Computed values

| formula | space group | case | theory | remark | result | expt. |
|---|---|---|---|---|---|---|
| Ruddlesden–Popper Sr3Ti2O7 | I4/mmm | point defect K(Sr) (12-fold site), 1/6 substitution | DFT-HSE06 | - | calculated width of the largest electronic gap close to E_F 2.945 eV; calculated energy separation between the highest filled and lowest empty states 0.000 eV; net magnetic moment of the simulation cell (spin only) 1 Bohr magnetons; largest single-site spin moment (m_max) 0.142 Bohr magnetons | undoped Sr3Ti2O7 (I4/mmm): band gap = 3.44 eV (powder, 295 K, diffuse reflectance) |
| Ga8TeSe3S4 | Cm | - | HSE06+D3(BJ) | - | calculated width of the largest electronic gap close to E_F 1.863 eV; calculated energy separation between the highest filled and lowest empty states 1.863 eV | - |
| InGaAsSb | Pmm2 | - | PBE0 | - | calculated width of the largest electronic gap close to E_F 0.755 eV; calculated energy separation between the highest filled and lowest empty states 0.755 eV | - |
| CoGeO3 | C2/c | neutral O vacancy (site 2 of 3), 40-atom cell | CAM-B3LYP | - | calculated width of the largest electronic gap close to E_F 6.150 eV; calculated energy separation between the highest filled and lowest empty states 6.150 eV; net magnetic moment of the simulation cell (spin only) 24 Bohr magnetons; largest single-site spin moment (m_max) 2.706 Bohr magnetons | - |
| MnRh2S4 | I41/amd | point defect Al(Rh), 1/8 substitution | DFT-r2SCAN | - | calculated width of the largest electronic gap close to E_F 0.889 eV; calculated energy separation between the highest filled and lowest empty states 0.889 eV | - |
| ScCuSnS3 | P21/m | point defect Pb(Cu), 1/6 substitution | DFT-HSE06 | - | calculated width of the largest electronic gap close to E_F 0.416 eV; calculated energy separation between the highest filled and lowest empty states 0.000 eV | - |
| β-MgMoO4 | - | point defect Sn(Mo) (site 2 of 2), 1/4 substitution | DD-r2SCANH | doubtful | calculated width of the largest electronic gap close to E_F 3.793 eV | undoped MgMoO4 (C2/m): band gap = 4.97 eV (single crystal, optical absorption edge) |
| Ga6AlBAs8 | Pm | - | sX-LDA | - | calculated width of the largest electronic gap close to E_F 0.743 eV; calculated energy separation between the highest filled and lowest empty states 0.743 eV | - |
| antifluorite Mg2C | - | point defect Ag(Mg), 1/16 substitution | DFT (LDA) | - | calculated width of the largest electronic gap close to E_F 1.104 eV; calculated energy separation between the highest filled and lowest empty states 0.000 eV | - |
| ZrSeTe | - | two-dimensional crystal | DFT-HSE06 | - | calculated width of the largest electronic gap close to E_F 0.472 eV; calculated energy separation between the highest filled and lowest empty states 0.472 eV | - |
| SnGe2Se2Te | P3m1 | point defect Bi(Ge) (site 3 of 4), doped with 6.25% bismuth | DFT-HSE06 | - | calculated width of the largest electronic gap close to E_F 0.370 eV; calculated energy separation between the highest filled and lowest empty states 0.000 eV | - |
| Lu2SiO5 | P21/c | Co substituting for Si, 1 in 4 | DFT-HSE06 | doubtful | calculated width of the largest electronic gap close to E_F 2.531 eV | undoped Lu2SiO5 (C2/c): optical gap = 6.6 eV (8 K) |
| CdHgS2 | Pmc21 | point defect Te(S) (site 2 of 2), 1/16 substitution | DFT-HSE06 | - | calculated width of the largest electronic gap close to E_F 1.190 eV; calculated energy separation between the highest filled and lowest empty states 1.190 eV | - |
| YSc2InN4 | C2/m | - | DD-RSH-CAM | - | calculated width of the largest electronic gap close to E_F 2.007 eV; calculated energy separation between the highest filled and lowest empty states 2.007 eV | - |
| NaGaGeO4 | I-4 | point defect S(O), 1/20 substitution | DFT-HSE06 | - | calculated width of the largest electronic gap close to E_F 4.360 eV; calculated energy separation between the highest filled and lowest empty states 4.360 eV | - |
| Cu4Ga3AlO8 | P-3m1 | - | DFT-HSE06 | - | calculated width of the largest electronic gap close to E_F 2.604 eV; calculated energy separation between the highest filled and lowest empty states 2.604 eV | - |